| formula | symmetry | case | method | remark | formation energy [eV per atom] | experiment |
|---|---|---|---|---|---|---|
| InAl2P3 | P3m1 | sheet, 1 layer | DFT (r2SCAN) | doubtful: it includes the strain energy of another functional's geometry | 0.21 | - |
| rock-salt NbC | Fm-3m | - | PET-MAD-S 1.6 (machine-learned potential) | - | -0.68 | formation enthalpy = -139.8 kJ/mol, or -0.7245 eV/atom (NaCl type) |
| Bi4Sb2Te9 | - | sheet | DFT (r2SCAN) | doubtful: it includes the strain energy of another functional's geometry | -0.20 | - |
| WMoO6 | Amm2 | - | DFT (LDA) | doubtful: it includes the strain energy of another functional's geometry | -2.32 | - |
| AuCu2Al | Pmmm | - | vdW-DF2 | doubtful: it relaxed to a cell whose proportions differ from the given one's by over 8% | -0.16 | - |
| monoclinic W2MoS5Se | Cm | - | DFT (LDA) | doubtful: it includes the strain energy of another functional's geometry | -0.99 | - |
| trigonal Zn6P3Br2Cl | P31m | - | PBE+D3(BJ) | - | -0.42 | - |
| trigonal MgZnSSe | P3m1 | - | DFT (LDA) | - | -0.99 | - |
| monoclinic Sn3GeSSe7 | Pm | two-dimensional structure, 1-layer-thick film | SevenNet-0+D3(BJ) (machine-learned potential) | - | -0.31 | - |
| monoclinic Ni4GeSi3 | Pm | - | PET-OMat-S (machine-learned potential) | - | -0.42 | - |
| rhombohedral TiSn3S4TeSe3 | R3m | - | DFT-PBEsol | - | -0.53 | - |
| Si5Ge3Sn2 | R3m | - | optB88-vdW | doubtful: it includes the strain energy of another functional's geometry | 0.12 | - |
| InB2N3 | R-3c | - | rev-vdW-DF2 | - | -0.61 | - |
| monoclinic HgZn7Se8 | Pm | - | SevenNet-l3i5 (machine-learned potential) | - | -0.63 | - |
| rhombohedral Ga2In3As5 | R3m | - | DFT-PBEsol | - | -0.21 | - |
| orthorhombic WMo3O12 | Amm2 | two-dimensional structure, 1-layer-thick film | DFT (LDA) | - | -2.25 | - |
| monoclinic Pb4SSe2Te | Cm | two-dimensional structure, 1-layer-thick film | MACE-MPA-0 (machine-learned potential) | doubtful: it includes the strain energy of another functional's geometry | -0.45 | - |
| orthorhombic Ba3LaAs2 | Immm | - | PET-OMAD-S (machine-learned potential) | - | -0.85 | - |
| cubic Cs4SnPb3F12 | Im-3m | - | DFT-PBEsol | - | -2.47 | - |
| orthorhombic MgGeAs2 | Pna2_1 | - | PBEsol+D3 | doubtful: it includes the strain energy of another functional's geometry | -0.24 | - |
| hexagonal HfZrN2 | P-6m2 | - | DFT-PBEsol | - | -1.93 | - |
| demicheleite-(Cl) (BiSCl) | Pnma | - | MACE-MPA-0+D3(BJ) (machine-learned potential) | doubtful: it relaxed to a cell whose proportions differ from the given one's by over 8% | -0.85 | formation enthalpy = -208 kJ/mol (give or take 0.023, at 298 K, from decomposition pressures) |
| tetragonal V2CO2 | I-4m2 | - | r2SCAN+rVV10 | doubtful: it includes the strain energy of another functional's geometry | -1.49 | - |
| rhombohedral Cs2NaGaCl6 | R-3m | - | DFT-PBE | - | -1.85 | - |
| monoclinic ZrSnS2Se2 | Pm | - | rev-vdW-DF2 | - | -0.92 | - |
| tetragonal NiAgCu2 | I-4m2 | - | DFT-PBEsol | - | 0.13 | - |
| HfSnSe2S2 | - | two-dimensional structure | DFT-PBEsol | doubtful: it includes the strain energy of another functional's geometry | -0.85 | - |
| trigonal MgZnTe2 | P3m1 | - | PBE+D3(BJ) | doubtful: it includes the strain energy of another functional's geometry | -0.57 | - |
| monoclinic InAl5N6 | Cm | - | PBE+D3(BJ) | doubtful: it includes the strain energy of another functional's geometry | -1.19 | - |
| rhombohedral SnSb2Se2Te2 | R3m | - | r2SCAN+rVV10 | doubtful: it includes the strain energy of another functional's geometry | -0.24 | - |
| monoclinic Na3PS2Se2 | P2_1 | - | DFT-PBEsol | - | -0.83 | - |
| trigonal InGaAs2 | P3m1 | - | r2SCAN+D4 | doubtful: it includes the strain energy of another functional's geometry | -0.35 | - |